Calculated properties

We ran HSE06 hybrid DFT on a nanosheet of BiSbSeTe2 (#160) (N = 3 layers) and found that its calculated energy gap is 0.51 eV.

We ran HSE06@PBE on Bi2Sb2S3Te3 (Cm) and found that its calculated energy gap is 0.77 eV.

We ran GGA-PBE on YScInN3 (#44) and found that its calculated energy gap is 1.19 eV.

We ran HSE06@PBE on YAl2N3(110) (#36) (10.0-Å-thick slab) and found that its calculated energy gap is 3.07 eV.

We ran GGA-PBE on B1 barium sulfide and found that its calculated energy gap is 2.17 eV. Measurements on it find an optical gap of 3.88 eV (at an unstated temperature).

We ran GGA-PBE on a (111)-oriented film of copper (thickness of about 8 Å, with substitution of the outermost Cu by Co) and found that its calculated energy gap is 0.00 eV.

When a nanosheet of 2H-tungsten ditelluride (N = 2 layers) is calculated with HSE06 hybrid DFT, the calculated energy gap is 1.46 eV. As measured, WTe2 (1T', 6-layer polytype) has a band gap of 0.06 eV (quantum spin Hall monolayer on bilayer graphene/6H-SiC, ARPES).

When orthorhombic strontium hafnate(001) (#62) (11.5-Å-thick slab) is calculated with GGA-PBEsol, the calculated energy gap is 3.82 eV. As measured, SrHfO3 (Pnma) has a band gap of 6.1 eV (film, spectroscopic ellipsometry).

When In2GaAlAs3P(010) (#8) (10.3-Å-thick slab) is calculated with PBE0@PBE, the calculated energy gap is 2.14 eV.

When HfVSi(100) (#129) (7.2-Å-thick slab) is calculated with GGA-PBEsol, the calculated energy gap is 0.00 eV.

We ran HSE06@PBE on cadmium zirconate (#161) and found that its calculated energy gap is 4.16 eV.

When B3 magnesium selenide(110) (8.4-Å-thick slab) is calculated with HSE06@PBE, the calculated energy gap is 3.73 eV. In experiments on bulk MgSe (zinc blende, F-43m), the band gap is 4.05 eV (300 K).

We ran HSE06@PBE on the (11-20) surface of wurtzite SiGe (P63mc) (7.9 Å film, hydrogen-capped) and found that its calculated energy gap is 2.32 eV. Measurements on Si0.5Ge0.5 (alloy, amorphous) find an optical gap of 1.43 eV (film, hydrogenated a-Si,Ge:H, about 50 at.% Ge, magnetron sputtered, Tauc plot).

We ran GLLB-SC on a nanosheet of ordered GaSe0.5S0.5 (#160) (N = 3 layers) and found that its calculated energy gap is 2.35 eV.

We ran GW (G₀W₀@PBE) on ScInAlGaN4 (Pm) and found that its calculated energy gap is 2.81 eV.

When ordered CdSe0.5S0.5(100) (#31) (4.3-Å-thick slab) is calculated with HSE06@PBE, the calculated energy gap is 2.84 eV.